DFT results

When LiMnPO5 in P-1, triclinic is calculated with PBEsol, the volume is 9.9 Å³/atom.
When C3H5N3O4 in Cc, monoclinic (under 6 GPa) is calculated with rVV10 (remark: without LO-TO splitting), the top optical phonon is 3299 cm-1. In experiments on C3H5N3O4 (Cc) at ambient pressure, the highest zone-centre phonon is 3142 cm⁻¹ (infrared).
When ZrW2MoSi4 in C2/m, monoclinic is calculated with r2SCAN, the density of states within about 0.2 eV of the Fermi level is 0.463 states/eV per atom.
When CoCu in R-3m, rhombohedral (under 10 GPa) is calculated with r2SCAN, the net moment is 0.87 μB/atom.
When SnCd3SeTe3 in R3m is calculated with LAK (remark: doubtful: it includes the strain energy of another functional's geometry), the energy of formation is -0.48 eV/atom.
When CrN2 (chromium dinitride) in P-6m2, hexagonal is calculated with SevenNet-l3i5 (machine-learned potential), the volume is 7.8 Å³/atom.
We ran PBEsol on ScBi (scandium monobismuthide) in R-3m, rhombohedral (with the lattice vectors of AmBi) and found that its calculated band gap is 0.00 eV.
We ran LDA on CuZnAs in P6_3mc, hexagonal (under biaxial strain of -3% in the (11-20) plane) and found that its density of states within about 0.2 eV of the Fermi level is 0.060 states/eV per atom.